Task: estimate the HSE06 result for CuAl4 (R-3m, rhombohedral).
Answer: heat of formation -0.05 eV atom⁻¹

Q: What does vdW-DF-C09 give for Rb2LiBi (Cmcm, orthorhombic) ((001)-plane biaxial strain: +1%) (remark: without LO-TO splitting)?
A: The ω_max(Γ) is 420 cm-1.

Q: What does HSEsol give for BaAuCuZn (R3m, rhombohedral)?
A: The theoretical band gap is 0.00 eV.

Q: What does MS-B86bl give for Lu2ZnTiO6 (R-3) (remark: doubtful)?
A: The CBM effective mass is 1.76 m0.

Q: What does HSE06 give for Cs2Na2Mg4AsP3 (I4mm, tetragonal)?
A: The theoretical band gap is 1.70 eV.

Q: What does r2SCAN give for cubic mercury telluride (F-43m, cubic)?
A: The unit-cell parameter a is 6.578 Å, the crystal density is 7.660 g/cm3, the mean nearest-neighbour distance is 2.848 Å, the shortest Hg–X distance (X in the first shell) is 2.848 Å and the maximum first-shell Hg–neighbour separation r_max is 2.848 Å.
When HgTe (F-43m) is measured, a = 6.461 Å (zinc-blende) and the density is 8.17 g/cm³.

Q: What does r2SCAN give for RbAgTl2BrCl3 (Pm, monoclinic) (remark: without LO-TO splitting)?
A: The ω_max(Γ) is 201 cm-1.

Task: estimate the LDA result for TaNbMn (Imma, orthorhombic).
Answer: theoretical band gap 0.00 eV

Q: What does r2SCAN give for CdGeP2 (P-4m2)?
A: The atomic volume is 22.5 Å3/atom.
As measured, CdGeP2 (I-42d) has a volume of 22.15 Å³/atom (diffraction).

Task: estimate the PBEsol+DMFT result for SrTiIrGa (F-43m).
Answer: largest local d moment surviving at long times in the paramagnet 0.051 Bohr magnetons and largest instantaneous d-shell moment m_inst 1.673 Bohr magnetons

Q: What does HISS give for Sn4Se3Te (R-3m) (+0.75% biaxial strain in the (0001) plane)?
A: The theoretical band gap is 0.00 eV.

Q: What does GFN1-xTB (tight binding) give for hcp iridium (P6_3/mmc, hexagonal)?
A: The lowest zone-center optical phonon frequency (negative if imaginary) is 60.28 cm-1.

Task: estimate the PBEsol result for BaPdCuGa (R3m, rhombohedral).
Answer: bulk elastic modulus 57 GPa

Task: estimate the HSE06 result for AgAcPH (P4/nmm, tetragonal) (under +2.4% shear between [100] and [001]).
Answer: theoretical lowest direct bandgap 0.612 eV

Q: What does LDA give for Y3Zn2In (P4/mmm)?
A: The electronic density of states near the Fermi level (within about 0.2 eV) is 0.889 states/eV per atom.

Task: estimate the PBEsol result for Ti4AuZnC2 (P-6m2, hexagonal) (remark: doubtful: the average over energy may be far from the value at the Fermi level itself, and can even change the other way).
Answer: electronic density of states near the Fermi level (within about 0.2 eV) 0.711 states/eV per atom

Q: What does GAM give for RbZnAs (P6_3/mmc, hexagonal)?
A: The heat of formation is -0.25 eV atom⁻¹.

Q: What does r2SCAN give for NaK2I3 (I4/mmm)?
A: The heat of formation is -1.73 eV atom⁻¹.

Q: What does r2SCAN give for LiNbOsSi (F-43m, cubic)?
A: The unit-cell parameter a is 6.046 Å, the crystal density is 9.561 g/cm3 and the mean nearest-neighbour distance is 2.618 Å.

Q: What does r2SCAN give for YRu2Zn2C (P4/mmm, tetragonal)?
A: The atomic volume is 15.0 Å3/atom.

Q: What does vdW-DF-cx give for ordered RuGa0.5Al0.5 (P4/mmm, tetragonal)?
A: The heat of formation is -0.46 eV atom⁻¹.

Task: estimate the PBEsol result for InSb2Te (P-1) (-1.5% biaxial strain in the (010) plane, other dimensions held).
Answer: lowest zone-center optical phonon frequency (negative if imaginary) 35.09 cm-1

Task: estimate the rVV10 result for PtSeTe (P-3m1, trigonal) (uniaxial strain ∥ [1-100]: -1.5%).
Answer: electronic density of states near the Fermi level (within about 0.2 eV) 0.417 states/eV per atom, energy difference ΔE with respect to the unstrained lattice 1.681 meV atom⁻¹ and tension-positive uniaxial stress -1.524 GPa

Task: estimate the HSE06 result for half-Heusler HfNiPb.
Answer: theoretical lowest direct bandgap 1.525 eV